Calculated properties

According to HSE06, ordered Na$_{1.5}$Li$_{0.5}$SrSe$_{2}$ (space group Cm, no. 8) has a speed of sound (longitudinal, polycrystalline) of 4.024 km s⁻¹, a transverse elastic wave velocity in the polycrystal of 2.333 km s⁻¹ and an elastic Debye temperature θ$_{D}$ of 257.3 K. According to HSE06, HfGa$_{2}$ZnN$_{4}$ (space group I$\bar{4}$2m, no. 121) has a calculated minimum vertical band gap of 3.908 eV. According to r2SCAN, ordered Sr$_{0.2}$Ca$_{0.8}$O (space group C2/m, no. 12) (-1.6% biaxial strain in the (001) plane) has a V/N of 14.1 Å³/atom. At the PBEsol level, rock-salt TiN (space group Fm-3m) (+2.4% biaxial strain in the (111) plane) shows a V/N of 9.6 Å³/atom. In experiments on unstrained TiN (Fm-3m), the volume is 9.51 Å³/atom (diffraction). According to rev-vdW-DF2, ordered Hf$_{0.5}$Zr$_{0.5}$SSe (space group Cm, no. 8) has a calculated minimum vertical band gap of 0.488 eV. According to MACE-MPA-0 (machine-learned potential), MoSi2-type AlCr$_{2}$ (-0.8% biaxial strain in the (110) plane) has a V/N of 12.7 Å³/atom. According to r²SCAN+rVV10, lead scandium niobate (Pb$_{2}$ScNbO$_{6}$) (space group P4/mmm, no. 123) has a formation energy per atom of -2.53 eV per atom. At the PBEsol level, V$_{2}$LuLaO$_{8}$ (space group I$\bar{4}$m2, no. 119) shows a formation energy per atom of -3.04 eV per atom. According to r2SCAN, barium calcium tungstate (Ba$_{2}$CaWO$_{6}$) (space group I4/m, no. 87) has a V/N of 14.9 Å³/atom. When it is measured, the volume is 14.81 Å³/atom (diffraction). At the PBEsol level, NbHfN (space group Pmn2$_{1}$, no. 31) shows a formation energy per atom of -1.22 eV per atom. At the r2SCAN level, Zn$_{3}$Pt$_{3}$ZrHf$_{2}$ (space group Amm2, no. 38) shows a DOS within ~0.4 eV of E$_{F}$ of 0.568 states/eV per atom, a maximum zone-centre vibrational frequency of the computational cell of 208.6 cm-1 and an energy relative to the composition-weighted average of ZrPtZn and HfPtZn in their P$\bar{6}$2m forms of -0.088 meV atom⁻¹. According to SevenNet-0 (machine-learned potential), InCa$_{3}$O (space group Pm$\bar{3}$m, no. 221) has a lowest Γ-point phonon frequency excluding acoustic modes (imaginary reported as negative) of 92.13 cm-1. At the rigid-ion Morse (force field) level, LiNbO3-type zinc metatitanate (space group R3c, no. 161) (-3% biaxial strain in the (0001) plane) shows a strain energy of 24.56 meV atom⁻¹ and an average in-plane stress (tensile positive) of -13.48 GPa. At the HISS level, Ti$_{2}$HfN$_{2}$ (space group Immm, no. 71) (at 7.5 GPa) shows a DOS within ~0.2 eV of E$_{F}$ of 0.271 states/eV per atom. According to TASK, ordered Na$_{1.5}$Li$_{0.5}$Se (space group P$\bar{4}$m2, no. 115) has an electron effective mass of 0.33 mₑ. At the HSE06 level, AlSb (space group P42/mnm) (-1.5% uniaxial strain along [110], other dimensions held) shows a calculated band gap of 1.27 eV. As measured, unstrained AlSb (F-43m) has a band gap of 1.68 eV (27 K). At the PBE0-1/3 level, 10H-silicon carbide (space group P3m1, no. 156) shows a calculated band gap of 4.25 eV. In the lab, SiC (4H, P63mc) shows a band gap of 3.27 eV (298 K). According to PBEsol, Mg$_{4}$S$_{5}$O$_{3}$ (space group R3, no. 146) has a reciprocal of the direction-averaged inverse hole effective mass of 1.570 mₑ, a modulus of rigidity (Hill average) of 40.52 GPa, a VRH-averaged elastic modulus E of 104.0 GPa, a maximum zone-centre vibrational frequency of the computational cell of 647.3 cm-1, an energy relative to the composition-weighted average of MgO$_{2}$ and MgS$_{2}$ in their Pa$\bar{3}$ forms of 0.769 meV atom⁻¹ and a Poisson's ratio (Voigt–Reuss–Hill average) of 0.283. At the HSE06 level, ordered BaI$_{0.5}$Br$_{1.5}$ (space group P$\bar{4}$m2, no. 115) shows a calculated minimum vertical band gap of 5.219 eV. According to DD-r²SCANH, ordered ZnS$_{0.25}$Se$_{0.25}$Te$_{0.5}$ (space group Cm, no. 8) (+3% uniaxial strain along [010]) has a calculated band gap of 1.54 eV. According to LDA, SrBa$_{2}$O$_{3}$ (space group Immm, no. 71) has a calculated band gap of 1.89 eV. At the MACE-MPA-0 (machine-learned potential) level, MoPt (space group Amm2) (remark: without LO-TO splitting) shows a highest phonon wavenumber at q = 0 (without LO–TO splitting) of 149 cm-1. At the HSE06+BSE level, sulfur mononitride (NS) (space group P2$_{1}$/c, no. 14) (at 1.5 GPa) (remark: doubtful: a label or description may not fit the structure that was computed) shows an E$_{b}$^exc of the direct-exciton ground state of 1.112 eV. At the r²SCAN+rVV10 level, CaVB4 (space group P6/mmm) shows a formation energy per atom of -0.54 eV per atom. At the HSE06+D3 level, Kr (space group P63/mmc) (at 3 GPa) shows a lattice parameter a of 3.685 Å, a c-axis length of 6.017 Å, a volumetric mass density of 3.933 g/cm^3, an average nearest-neighbour interatomic distance of 3.685 Å, a shortest bond length from Kr to its first coordination sphere of 3.685 Å and a maximum first-shell Kr–neighbour separation r$_{max}$ of 3.685 Å. In the lab, Kr (P63/mmc) shows a = 4 Å (film, 26 K). In the lab, Kr (solid, Fm-3m) at ambient pressure shows a density of 3.09 g/cm³ (solidified gas). According to PBEsol, tulameenite (CuPt$_{2}$Fe) (remark: without LO-TO splitting) has a highest phonon wavenumber at q = 0 (without LO–TO splitting) of 264 cm-1. At the RS-DDH level, rubidium hydrogen sulfide (RbHS) (space group P2$_{1}$/m, no. 11) (+1.5% biaxial strain in the (010) plane) shows a calculated band gap of 5.81 eV. According to PBEsol, NbK$_{2}$RbO$_{4}$ (space group I$\bar{4}$2m, no. 121) has an ε$_{s}$ of 6.3. At the PBEsol level, HfTiBS (space group R3m) shows a bulk elastic modulus of 158 GPa. According to r2SCAN, ordered Zn$_{0.5}$Cd$_{0.5}$O (space group P$\bar{6}$m2, no. 187) has a volumetric mass density of 6.439 g/cm^3, an average nearest-neighbour interatomic distance of 2.128 Å, a mean separation ⟨d⟩ between cadmium and its 5 closest neighbors of 2.196 Å and a mean separation ⟨d⟩ between zinc and its 5 closest neighbors of 2.196 Å. At the LDA level, ZnNiBaAs$_{2}$ (space group I$\bar{4}$m2, no. 119) shows a DOS within ~0.2 eV of E$_{F}$ of 0.597 states/eV per atom. According to r²SCAN+rVV10, ZnMgSiO$_{4}$ (space group Imma, no. 74) has a calculated minimum vertical band gap of 3.677 eV.